[PET-MAD-S 1.6 (machine-learned potential)] CuGa2Te4 (P-42m): wavenumber of the lowest-lying optical phonon at the Brillouin zone centre (negative if imaginary) = 62.45 cm-1
[DFT (PBEsol)] Sr2PdH4 (I4/mmm) (remark: without LO-TO splitting): maximum zone-center phonon frequency (no LO-TO splitting) = 1758 cm-1
[DFT-LDA] KAgC2N2 (R-3m): cell volume per atom = 20.1 Å³ per atom; vs observed: KAgC2N2 (P-31c): volume 23.02 Å³/atom (diffraction)
[DFT (PBEsol)] filled skutterudite EuRu4Sb12: formation energy from the elements = -0.34 eV per atom